PBEsol gives calcite-type AlBO3 (R-3c, #167) an atomic volume of 8.0 Å³/atom. In the lab, it shows a volume of 7.91 Å³/atom (diffraction).
PET-OMat-S (machine-learned potential) predicts that ordered Hg0.5Zn0.5S (P3m1, #156) has an atomic volume of 23.4 Å³/atom.
PBE predicts that In6PAs2Sb3 (Cm, #8) ((100) biaxial strain, ε = +1%) has an atomic volume of 27.1 Å³/atom.
PBEsol predicts that V2CN (P-3m1, #164) ([0001] axis strained uniaxially by +1%) has an atomic volume of 8.8 Å³/atom.
PBEsol predicts that Ta2CrC3 (Immm, #71) ((001) biaxial strain, ε = +1%) has an atomic volume of 10.5 Å³/atom.
PBE+D3 gives CaMg2Sb2 (P-3m1, #164) ([1-100] axis strained uniaxially by -1.2%) an atomic volume of 28.4 Å³/atom. When unstrained CaMg2Sb2 (P-3m1) is measured, the volume is 28.51 Å³/atom (diffraction).
PET-MAD-S 1.6 (machine-learned potential) predicts that Li2O (Fm-3m, #225) ((111) biaxial strain, ε = +2%) has an atomic volume of 8.2 Å³/atom. When unstrained Li2O (Fm-3m) is measured, the volume is 8.18 Å³/atom (diffraction).
PBEsol predicts that Li2ZnTiH8 (P-1, #2) ([001] axis strained uniaxially by -3%) has an atomic volume of 8.0 Å³/atom.
MACE-MPA-0 (machine-learned potential) gives CoAuAl3 (P3m1, #156) ([0001] axis strained uniaxially by +1%) an atomic volume of 15.4 Å³/atom.
SevenNet-0 (machine-learned potential) gives CdSnPSb (R3m) (at 2 GPa) an atomic volume of 29.4 Å³/atom.
MACE-MPA-0 (machine-learned potential) predicts that sidorenkite (Na3MnCPO7) ([001] axis strained uniaxially by +2%) has an atomic volume of 12.6 Å³/atom. In experiments on unstrained Na3MnCPO7 (P21/m), the volume is 12.04 Å³/atom (diffraction).
PBEsol gives LaYGa2O6 (R32, #155) an atomic volume of 11.3 Å³/atom.
MACE-MPA-0 (machine-learned potential) gives LaTiNSe2 (I2_12_12_1, #24) an atomic volume of 20.1 Å³/atom.
PET-MAD-S 1.6 (machine-learned potential) gives NaZnP (P6_3mc, #186) an atomic volume of 21.9 Å³/atom.
PET-OMAD-S (machine-learned potential) gives Sn2GeSi3N8 (Pm, #6) ((001) biaxial strain, ε = +1%) an atomic volume of 12.8 Å³/atom.
SevenNet-0 (machine-learned potential) predicts that ordered SnS0.5Se0.5 (P4/mmm, #123) ([100] axis strained uniaxially by -0.8%) has an atomic volume of 26.4 Å³/atom.
PET-OMat-S (machine-learned potential) gives Cs3KRb2Cl3Br3 (Cmm2) an atomic volume of 36.5 Å³/atom.
RPBE predicts that TaWN2 (Pmm2, #25) has an atomic volume of 10.7 Å³/atom.
PBEsol gives WN (P63mc) an atomic volume of 11.6 Å³/atom. Experimentally, WN (P-6m2) has a volume of 10.23 Å³/atom (diffraction).
LDA gives TiMoSi2 (Pmm2) (+0.75% biaxial strain in the (001) plane) an atomic volume of 14.1 Å³/atom.
PBEsol gives rock-salt LaAs (Fm-3m) (+0.5% uniaxial strain along [110]) an atomic volume of 28.6 Å³/atom. As measured, unstrained LaAs (Fm-3m) has a volume of 29.09 Å³/atom (diffraction).
PBE gives CoPtAl5 (Cm) an atomic volume of 14.5 Å³/atom.
PBEsol predicts that Na4RuIrO6 (C2, #5) ([100] axis strained uniaxially by +1.5%) has an atomic volume of 11.2 Å³/atom.
optB86b-vdW gives WMoS2Se2 (P-6m2, #187) ((0001) biaxial strain, ε = +1.2%) an atomic volume of 19.5 Å³/atom.
PET-MAD-S 1.6 (machine-learned potential) gives cubic SrZrO3 (P = 6 GPa) an atomic volume of 13.7 Å³/atom. As measured, SrZrO3 (Pnma) at ambient pressure has a volume of 13.79 Å³/atom (diffraction).
MACE-MPA-0 (machine-learned potential) gives NbW3C4 (Imm2, #44) an atomic volume of 10.6 Å³/atom.
PET-MAD-S 1.6 (machine-learned potential) predicts that monoclinic CoGe ((001) biaxial strain, ε = +2.4%) has an atomic volume of 13.4 Å³/atom.
SCAN predicts that wurtzite CdSe (P6_3mc, #186) (wurtzite-type initial configuration) has an atomic volume of 28.7 Å³/atom. In experiments on it, the volume is 28.05 Å³/atom (diffraction).
SevenNet-l3i5 (machine-learned potential) predicts that ordered Si0.0625Ge0.9375 (P3m1, #156) ((0001) biaxial strain, ε = -1%) has an atomic volume of 23.3 Å³/atom.
PBE+D3(BJ) gives WSSe (P-6m2, #187) (ordered P-6m2 structure with 7% unlike-atom pairs) an atomic volume of 18.6 Å³/atom.
revPBE predicts that SbIn (C2/m, #12) has an atomic volume of 29.3 Å³/atom. Measurements on SbIn (F-43m) find a volume of 33.98 Å³/atom (diffraction).
BLYP predicts that Li3NbS4 (P-43m, #215) has an atomic volume of 30.7 Å³/atom.